First-principles data

Crystal, Symmetry, System, Method, Remark, Result, measured
TiNbO₄, "I4̄m2, #119", -, LAK, -, density of states N(E) averaged over approximately E_F ± 0.2 eV 0.394 states/eV per atom; near-E_F spin polarization 79.66 %; maximum local spin moment 0.499 μ_B, -
NiCu₂Zn, "P4/mmm, #123", -0.8% equibiaxial strain in (001), CHGNet 0.3.0 (machine-learned potential), -, V/N 12 Å3/atom, unstrained NiCu2Zn (P4/mmm): volume 12.01 Å³/atom (diffraction)
VPtAuSi₃, "Pmc2₁, #26", -, PBE, -, unit-cell parameter a 3.533 Å; b 9.157 Å; unit cell dimension c 5.520 Å, -
BaSrTi₂O₆, "R3m, #160", -1% equibiaxial strain in (0001), rigid-ion Morse (force field), doubtful, elastic strain energy 3.014 meV/atom; ⟨σ_∥⟩ (tension positive) -3.949 GPa, -
HfZrSe₄, "R3̄m, #166", "(0001) biaxial strain, ε_∥ = +1%, ε_⊥ = 0", PBEsol, -, mean NN distance 2.662 Å; shortest bond length from Hf to its first coordination sphere 2.642 Å; maximum first-shell bond length around hafnium 2.904 Å, -
Al₆PAs₃Sb₂, "P3m1, #156", at 6 gigapascals, HSE06@PBE, -, calculated electronic band gap 1.1 eV, -
Zn₆PAs₃, "R3̄m, #166", -, SevenNet-0 (machine-learned potential), -, B_0 62 GPa, -
In₃SbP₂, "Cc, #9", -, MACE-MPA-0+D3(BJ) (machine-learned potential), -, formation enthalpy -0.1 eV/atom, -